{"compound": "GaYN2", "space_group": "P-3m1, No. 164", "method": "LDA", "remark": "doubtful: it includes the strain energy of another functional's geometry", "formation energy [eV per atom]": -1.3}
{"compound": "C6H5N3OS", "space_group": "P21, No. 4", "expt.": "volume = 10.86 Å³/atom (diffraction)", "method": "rVV10", "volume [Å³ per atom]": 10}
{"compound": "Rh4AuMg3", "space_group": "I41/amd", "system": "at 2.5 GPa", "method": "r²SCAN", "volume [Å³ per atom]": 15}
{"compound": "TaW6Al", "space_group": "P4/mmm", "method": "MACE-MPA-0 (machine-learned potential)", "remark": "without LO-TO splitting", "highest zone-center phonon frequency [cm⁻¹]": 279}
{"compound": "WCo7", "space_group": "Fm-3m, No. 225", "method": "PBEsol", "lattice constant a [Å]": 7.032, "density [g/cm³]": 11.39, "mean distance to the nearest neighbour [Å]": 2.486, "shortest distance from W to its first shell of neighbours [Å]": 2.486, "longest distance from W to its first shell of neighbours [Å]": 2.486}
{"compound": "Ga7AlTe2Se6", "space_group": "P3m1, No. 156", "system": "under uniaxial strain of -1% in the [1-100] direction", "method": "AK13", "hole mass (harmonic mean over directions) [m_e]": 0.456}
{"compound": "TaAl6", "space_group": "C2/m, No. 12", "method": "PBEsol+SOC", "theoretical band gap [eV]": 0.0}
{"compound": "CmO2", "space_group": "Fm-3m, No. 225", "method": "rMS-RPBEl", "volume [Å³ per atom]": 13}